Compound; Space group; Case; Theory; V/N [A^3/atom]; measured
hexagonal BaAgP; P-6m2; -; DFT-r2SCAN; 26.2; BaAgP (P63/mmc): volume 25.76 Å³/atom (diffraction)
Ag3Y6Al2In; Immm; -; HSE12s; 24.8; -
Ni2In3; P-3m1; -; DFT-HSE06; 17.6; volume 17.65 Å³/atom (diffraction)
monoclinic Ta6O; C2/m; under an applied pressure of 20 GPa; r²SCAN+SOC; 15.1; -